First-principles data

formula	symmetry	theory	volume [Å3/atom]	experimental value
Al3RhS6	R3	DFT-r2SCAN	17	-
PrNiBi2	P4/nmm	DFT-r2SCAN	26	-
Sb2Te3	P21/c	r²SCAN+rVV10	34	Sb2Te3 (R-3m): volume = 31.24 Å³/atom (diffraction)
HfWN2	P63/mmc	DFT-r2SCAN	11	-